Simulation summary

We ran GGA-PBEsol on LaRhTe [F-43m] and found that its C44 is 27.16 GPa, its ν<sub>VRH</sub> is 0.333, its polycrystalline longitudinal sound velocity is 4.241 km/s, its transverse sound velocity v<sub>t</sub> of the polycrystalline aggregate is 2.124 km/s and its Debye temperature from elastic constants is 243.4 K.
When PtRhCu<sub>6</sub> [P4/mmm] is calculated with HSE, the D(E) averaged from about 0.2 eV below to about 0.2 eV above E<sub>F</sub> is 0.400 states/eV per atom.
We ran r²SCAN on Zn5Tl2S8 [I-4m2] and found that its calculated band gap E<sub>g</sub> is 1.09 eV.
We ran BEEF-vdW on cassiterite (tin dioxide) (-0.8% uniaxial strain along [110]) and found that its calculated minimum vertical band gap is 0.674 eV. Experiment gives unstrained SnO2 (rutile, P42/mnm) a band gap of 3.5 eV.
We ran GGA-PBEsol on CaAgAsO<sub>4</sub> [I-4] and found that its lattice constant a is 5.551 Å, its unit cell dimension c is 7.959 Å, its crystal density is 3.885 g cm⁻³ and its average nearest-neighbour interatomic distance is 1.870 Å.
When CaO [P63/mmc] is calculated with DFT-LDA, the average volume per atom is 13.0 A^3/atom. Experimentally, CaO (Fm-3m) has a volume of 13.91 Å³/atom (diffraction).
We ran r²SCAN on Hg<sub>4</sub>S<sub>2</sub>SeTe [P3m1] and found that its average volume per atom is 29.2 A^3/atom.
We ran GGA-PBEsol on CuCrO2 [Cmcm] (-1.5% uniaxial strain along [100]) and found that its longest Cu–X distance (X = first-shell neighbor) is 1.837 Å and its ⟨ε<sub>⊥</sub>⟩ is 0.316 %.
When Pd<sub>2</sub>Au [Immm] is calculated with r²SCAN, the D(E) averaged from about 0.2 eV below to about 0.2 eV above E<sub>F</sub> is 1.359 states/eV per atom, the average Fermi velocity is 2.818 10⁵ m/s, the isotropically averaged Drude plasma energy is 6.112 eV and the orientation-averaged ρλ product is 7.068 10⁻¹⁶ Ω m².
When GaAlN<sub>2</sub> [R3m] (+2.4% biaxial strain in the (0001) plane) is calculated with CHGNet 0.3.0 (machine-learned potential), the average volume per atom is 11.5 A^3/atom.
When Sr<sub>8</sub>PtAu [C2/m] is calculated with DFT-LDA (remark: doubtful: it includes the strain energy of another functional's geometry), the formation enthalpy is -0.33 eV/atom.
We ran PBEsol+SOC on trichromium silicide [Fm-3m] (remark: doubtful) and found that its D(E) averaged from about 0.2 eV below to about 0.2 eV above E<sub>F</sub> is 0.784 states/eV per atom, its largest on-site spin moment is 1.354 μ_B and its largest single-atom μ<sub>orb</sub> (magnitude) is 0.009 μ_B.
We ran rVV10 on WTe3Se8 [R-3m] and found that its average volume per atom is 28.2 A^3/atom.
We ran HSEsol on Cd<sub>5</sub>SSe<sub>3</sub>Te [R3m] (at 8 GPa) (remark: without LO-TO splitting) and found that its highest optical phonon frequency at Γ is 327 cm^-1.
We ran r²SCAN on BaZnIn<sub>3</sub> [I-4m2] and found that its D(E) averaged from about 0.2 eV below to about 0.2 eV above E<sub>F</sub> is 0.338 states/eV per atom, its isotropically averaged Drude plasma energy is 4.586 eV, its Drude plasma frequency for light polarized in the basal plane is 4.958 eV, its ħω_p,c is 3.733 eV, its orientation-averaged ρλ product is 19.29 10⁻¹⁶ Ω m² and its ab-plane ρ × λ is 17.18 10⁻¹⁶ Ω m².
We ran DFT-LDA on ZrTiV<sub>2</sub>O<sub>8</sub> [P1] (remark: doubtful: it includes the strain energy of another functional's geometry) and found that its energy of mixing ΔE<sub>mix</sub> (reference states: ZrVO<sub>4</sub> and TiVO<sub>4</sub>, both in space group Pc) is 33.93 meV atom⁻¹.
We ran DFT-LDA on Sn3CuO4 [Amm2] (remark: doubtful: it includes the strain energy of another functional's geometry) and found that its formation enthalpy is -1.28 eV/atom.
When LuAl<sub>2</sub>N<sub>3</sub> [Imm2] is calculated with DD-PBE0, the calculated minimum vertical band gap is 3.594 eV.
When MgPb<sub>2</sub>Sn<sub>3</sub>Te<sub>6</sub> [C2/m] is calculated with r²SCAN, the electron effective mass m* is 0.21 m0.
When MgRh<sub>2</sub>NiC [P4/mmm] (-0.8% biaxial strain in the (110) plane) is calculated with MACE-MPA-0 (machine-learned potential), the average volume per atom is 12.3 A^3/atom.
When Mg<sub>4</sub>N<sub>2</sub>BrI [R-3m] is calculated with PET-MAD-S 1.6 (machine-learned potential), the formation enthalpy is -1.02 eV/atom.
We ran r²SCAN on Cu<sub>3</sub>Zn [P6<sub>3</sub>/mmc] and found that its average volume per atom is 11.9 A^3/atom.
We ran GGA-PBEsol on HgSnF<sub>6</sub> [R-3] and found that its lowest zone-center optical phonon frequency (negative if imaginary) is 88.37 cm^-1.
We ran GGA-PBEsol on Cd2MgSe2Te [P3m1] (remark: without LO-TO splitting) and found that its highest optical phonon frequency at Γ is 301 cm^-1.
We ran GGA-PBEsol on AgMg2GaS4 [I-42m] and found that its bulk modulus is 64 GPa.
We ran PET-MAD-S 1.6 (machine-learned potential) on BaAlGa<sub>2</sub>Si [I4mm] and found that its formation enthalpy is -0.38 eV/atom.
When AgAl [Pm] is calculated with DFT-LDA, the D(E) averaged from about 0.2 eV below to about 0.2 eV above E<sub>F</sub> is 0.268 states/eV per atom.
When CaNiSi [P4/nmm] is calculated with r²SCAN, the average volume per atom is 18.4 A^3/atom.
When YAuOS [Cmme] is calculated with MACE-MPA-0+D3(BJ) (machine-learned potential), the formation enthalpy is -2.05 eV/atom.
When Mg<sub>2</sub>Zn<sub>2</sub>CdO<sub>5</sub> [Cm] is calculated with MS-PBEl, the average volume per atom is 13.0 A^3/atom.
When WIr<sub>7</sub> [Fm-3m] is calculated with r²SCAN, the crystal density is 22.13 g cm⁻³, the average nearest-neighbour interatomic distance is 2.727 Å, the lattice constant a is 7.714 Å and the mean distance between the tungsten site and the 12 closest atoms is 2.727 Å.
When Au2In [I4/mmm] is calculated with r²SCAN, the room-temperature resistivity is 9.0 μΩ-cm.